Zn$_{6}$Cu$_{2}$Ag$_{2}$LuLa (Imm2, #44), ε$_{biax}$ = +0.8% in the (010) plane; DFT-HSE06; theoretical E$_{g}$ 0.0 eV
BiLuSrBaO$_{6}$ (F$\bar{4}$3m, #216); BLYP+D3; cell volume per atom 16 Å3/atom
Al3PAs2 (I-4m2), +1.6% biaxial strain in the (110) plane, other dimensions held; PET-OMat-S+D3(BJ) (machine-learned potential); elastic strain energy 5.840 meV/atom; mean biaxial stress (tension positive) 2.594 GPa
Li$_{2}$BeBr$_{4}$ (I$\bar{4}$2m, #121); DFT-HSE06; electron band mass 0.38 m_0
PbHgS2 (Pmc21); HSE03; theoretical E$_{g}$ 1.8 eV
cubic ZrBaO$_{3}$ (Pm$\bar{3}$m, #221), uniaxial strain ε = +2% along [001]; optB88-vdW; theoretical lowest direct bandgap 3.399 eV; vs observed: unstrained ZrBaO3 (cubic perovskite, Pm-3m): smallest direct gap = 4.89 eV (UV-visible transmittance)
Mg$_{2}$CdS$_{2}$Se (R3m, #160), P = 8 GPa; DFT-PBEsol; softest optical mode frequency at q = 0 (negative if unstable) 20.69 cm-1
LN-type TiZnO$_{3}$, ε$_{biax}$ = -3% in the (0001) plane; rigid-ion Morse (force field); cell volume per atom 10 Å3/atom
YSc5N6 (P-3m1); r²SCAN+SOC; ΔE$_{f}$ -2.1 eV atom⁻¹
Al$_{4}$N$_{3}$As (Pmm2, #25); DFT-r2SCAN; ΔE$_{f}$ -1.1 eV atom⁻¹
GaCuGe$_{2}$O$_{6}$ (R3, #146); DFT-HSE06; cell volume per atom 10 Å3/atom
CaZn2GaSi (I4mm); TM; ΔE$_{f}$ -0.4 eV atom⁻¹